First-principles data

[r²SCAN] Yb3PbB in Pm-3m: largest site-resolved magnetic moment = 0.32 Bohr magnetons, magnetisation μ_0M = 0.14 T, absolute DOS spin polarization at E_F = 53 %, E(lowest non-FM order) − E(FM) = 4 meV per magnetic atom
[r²SCAN+U] Mn2TeO6 in P312: largest site-resolved magnetic moment = 4.29 Bohr magnetons, magnetisation μ_0M = 0.92 T, E(lowest non-FM order) − E(FM) = 9 meV per magnetic atom
[r²SCAN+U] CoCrO2(OH)2 in Fdd2: largest site-resolved magnetic moment = 2.39 Bohr magnetons, magnetisation μ_0M = 0.59 T, E(lowest non-FM order) − E(FM) = 6 meV per magnetic atom
[GGA-PBE] Fe2ScO6 in P-31m: largest site-resolved magnetic moment = 1.75 Bohr magnetons, magnetisation μ_0M = 0.00 T, E(lowest non-FM order) − E(FM) = -24.4 meV per magnetic atom
[r²SCAN] UTaN2 in P-6m2: largest site-resolved magnetic moment = 1.94 Bohr magnetons, magnetisation μ_0M = 0.64 T, absolute DOS spin polarization at E_F = 39 %, E(lowest non-FM order) − E(FM) = 11.1 meV per magnetic atom
[r²SCAN+U] SrFe2TeF4 in C2: largest site-resolved magnetic moment = 3.38 Bohr magnetons, magnetisation μ_0M = 0.00 T, E(lowest non-FM order) − E(FM) = -35 meV per magnetic atom
[r²SCAN+U] FeO in C2/c: largest site-resolved magnetic moment = 3.39 Bohr magnetons, magnetisation μ_0M = 0.00 T, E(lowest non-FM order) − E(FM) = -54 meV per magnetic atom [experimental value: FeO (Fm-3m): ordered moment 4.03 μB (for Fe, for the composition Fe₀.₉₉O, at 8 K, by neutron diffraction, on a powder)]
[r²SCAN] VCr2B2 in Pmma: largest site-resolved magnetic moment = 1.51 Bohr magnetons, magnetisation μ_0M = 0.00 T, absolute DOS spin polarization at E_F = 0.0 %
[r²SCAN+U] NaMgFeF6 in Pmma: largest site-resolved magnetic moment = 4.09 Bohr magnetons, magnetisation μ_0M = 0.00 T, E(lowest non-FM order) − E(FM) = -44 meV per magnetic atom
[r²SCAN] Cs2MnFe2Se4 in Ibam (remark: the magnetic order is undecided): largest site-resolved magnetic moment = 4.09 Bohr magnetons, magnetisation μ_0M = 0.14 T, E(lowest non-FM order) − E(FM) = -185 meV per magnetic atom
[r²SCAN] Fe2AsS3 in P21: largest site-resolved magnetic moment = 1.21 Bohr magnetons, magnetisation μ_0M = 0.14 T, E(lowest non-FM order) − E(FM) = 2 meV per magnetic atom
[r²SCAN+U] Ni3MnO4 in I4/mmm: largest site-resolved magnetic moment = 4.16 Bohr magnetons, magnetisation μ_0M = 0.00 T, E(lowest non-FM order) − E(FM) = -87 meV per magnetic atom
[r²SCAN] Mg2MnCuSi2 in P4/nmm: largest site-resolved magnetic moment = 3.21 Bohr magnetons, magnetisation μ_0M = 0.00 T, absolute DOS spin polarization at E_F = 0.0 %, E(lowest non-FM order) − E(FM) = -24 meV per magnetic atom
[r²SCAN] Cr2TaWO8 in Imm2: largest site-resolved magnetic moment = 2.41 Bohr magnetons, magnetisation μ_0M = 0.00 T, E(lowest non-FM order) − E(FM) = -3 meV per magnetic atom
[r²SCAN+U] Li2Fe3Te2O12 in R-3: largest site-resolved magnetic moment = 3.97 Bohr magnetons, magnetisation μ_0M = 0.00 T
[r²SCAN] EuRhCuP2 in P4/nmm: largest site-resolved magnetic moment = 6.72 Bohr magnetons, magnetisation μ_0M = 0.00 T, absolute DOS spin polarization at E_F = 0.0 %, E(lowest non-FM order) − E(FM) = -7 meV per magnetic atom